Computed values

DFT-r2SCAN predicts that the CdGe$_{8}$S(01$\bar{1}$5) surface (R3m, rhombohedral) (remark: may be polar) has a surface energy of 0.96 J/m².

Boltzmann equation in r2SCAN predicts that AgInSe$_{2}$O$_{8}$ (C2/m, monoclinic) has a share of the lattice thermal conductivity that is tunnelling between modes at 300 K by the Boltzmann equation in r2SCAN of 27.09 %, a ratio of the best direction's lattice thermal conductivity to the worst's at 300 K by the Boltzmann equation in r2SCAN of 2.45, a lattice thermal conductivity in its worst direction at 300 K by the Boltzmann equation in r2SCAN of 0.68 W/(m K), a mean width of the phonons, as a share of their frequency, at 300 K by the Boltzmann equation in r2SCAN of 6.05 % and a mean lattice thermal conductivity at 300 K by the Boltzmann equation in r2SCAN of 1.13 W/(m K).

r2SCAN+rVV10 predicts that Co2AlGe2 (P3m1) has a magnetic moment of 0.00 μB per atom.

r2SCAN+rVV10 predicts that ThGd$_{2}$CaAs$_{4}$ (R$\bar{3}$m, rhombohedral) has a largest atomic moment of 7.02 μB, a magnetisation of 0.00 T and a lead of parallel spins over the best other order of -2 meV per magnetic atom.

r2SCAN+rVV10 gives tin arsenide (SnAs) (R3m, rhombohedral) a volume of 28.9 Å³ per atom.

the Wannier-Mott model (on r2SCAN's masses and permittivity) gives BeTe (F-43m) (remark: by the Wannier-Mott model) a computed binding energy of the exciton that the optical gap counts of 0.05 eV.

r2SCAN+rVV10 predicts that tetraphosphorus triselenide (P$_{4}$Se$_{3}$) (Pnma, orthorhombic) has a formation energy of -0.03 eV per atom.

DFT-r2SCAN gives PdSi3P4 (I-42m) a bulk modulus of 110 GPa.

DFT-r2SCAN gives RuCuAl3 (P3m1) a density of 5.39 g/cm³, an energy above competing phases of 100 meV/atom, a cohesive energy of 4.65 eV/atom and a states at Fermi level of 0.39 per eV per atom.

r2SCAN+rVV10, with independent particles gives ZrMgTe$_{2}$IBr (P3m1, trigonal) a film's extinction coefficient k at 193 nm of 1.06 and a film's refractive index n at 193 nm of 2.34.

Measurements on SnNi3 (Pm-3m) find a volume of 13.03 Å³/atom (diffraction). DFT-PBEsol predicts that L12 SnNi$_{3}$ (Pm$\bar{3}$m, cubic) has a volume of 12.4 Å³ per atom.

DFT-r2SCAN gives the Cd$_{2}$Mg$_{6}$SeS$_{7}$(100) surface (P$\bar{4}$m2, tetragonal) a surface energy of 0.60 J/m².